crystal  space group  functional  volume [Å³/atom]  experimental value
TbNiBC  P4/nmm  r2SCAN  12.1  -
Tm3Ni2In4  P-6  r2SCAN  20.9  -
β-lithium metagallate  -  r2SCAN+rVV10  10.6  volume = 10.75 Å³/atom (diffraction)
lead hafnium oxide (PbHfO3)  Ima2  r2SCAN  14.1  PbHfO3 (Pbam): volume = 14.10 Å³/atom (100 K, diffraction)